First-principles data

Ta3NbC4 (R-3m), +1.5% biaxial strain in the (0001) plane | DFT-LDA | theoretical band gap 0.00 eV
SnSiO4 (Cmmm) | PBE0 | theoretical band gap 4.36 eV
calcite-type CNiO3, ferromagnetic (10-10) planes stacked antiferromagnetically | DFT (PBEsol) | theoretical band gap 0.93 eV
Co2GeS2Se (No. 4), ε_biax = -1.2% in the (010) plane | DFT-LDA (remark: doubtful: the gap is so narrow that the bands may be crossed or inverted) | theoretical band gap 0.02 eV
CCrNbSi (No. 160), (0001) biaxial strain, ε∥ = -2.4%, ε⊥ = 0 | r2SCAN meta-GGA | theoretical band gap 0.00 eV
Ge2HfO8Zr (No. 119), (001) biaxial strain, ε∥ = -4.5%, ε⊥ = 0 | PBE0@PBE | theoretical band gap 7.35 eV
CsCl-type AlPt | TPSS | theoretical band gap 0.00 eV; vs experimental value: AlPt (cubic chiral B20 (FeSi type), P213): band gap 0 eV (metallic, no gap)
BMg6NZn2 (No. 123) | HSE06 hybrid DFT | theoretical band gap 0.00 eV
CdS2Zn (No. 156), +1.5% axial strain in the [1-100] direction | DFT (PBE) | theoretical band gap 1.28 eV
cuprite Cu2O, -1.5% axial strain in the [111] direction | GW (G0W0@LDA) | theoretical band gap 1.35 eV; vs experimental value: unstrained Cu2O (Pn-3m): band gap 2.0 eV (0 K)
CGe6Sn (No. 156), +3% [0001] uniaxial strain, lateral dimensions fixed | DFT (PBEsol) | theoretical band gap 0.00 eV
TiSi3O8 (Immm) | HSE06 hybrid DFT | theoretical band gap 3.59 eV
AlGa2P3 (No. 186) | HSE06@PBE | theoretical band gap 2.15 eV
K6Se4Zn (No. 186) | DFT-LDA | theoretical band gap 1.50 eV
cubic Cl3CsPb (No. 221) | GLLB-SC | theoretical band gap 3.80 eV
CoCuGe2 (No. 58), constrained to the IrCuGe2 lattice | RPBE | theoretical band gap 0.00 eV
AlGa3N4 (No. 156) | HSE06@PBE | theoretical band gap 3.40 eV; vs experimental value: Al0.25Ga0.75N (alloy): optical gap 4.2 eV (film, nanostructure, 10 K, approximate absorption edge, waveguide layer in GaN quantum dot heterostructure, photoluminescence excitation)
Co3FeNi3Pd (No. 115), +2.4% axial strain in the [001] direction | DFT (PBEsol) | theoretical band gap 0.00 eV
LuO6Sc2Y (No. 44) | B3LYP+D3(BJ)-ATM | theoretical band gap 5.39 eV
Cl3CsMn (No. 166), -3% axial strain in the [1-100] direction | DFT (PBEsol) (remark: not the ground state) | theoretical band gap 0.94 eV
AlO6Sc3 (No. 146) | HSE06 hybrid DFT | theoretical band gap 6.18 eV
TiMoAl4 (Amm2), +2% biaxial strain in the (010) plane | RPBE | theoretical band gap 0.00 eV
MoS3SeW (No. 156), (0001) biaxial strain, ε∥ = -4.5%, ε⊥ = 0 | GW (G0W0@PBEsol) | theoretical band gap 1.19 eV
PbSb (No. 123) | DFT (PBEsol) | theoretical band gap 0.00 eV; vs experimental value: PbSb (phase not stated): band gap 0 eV (a metal, no gap)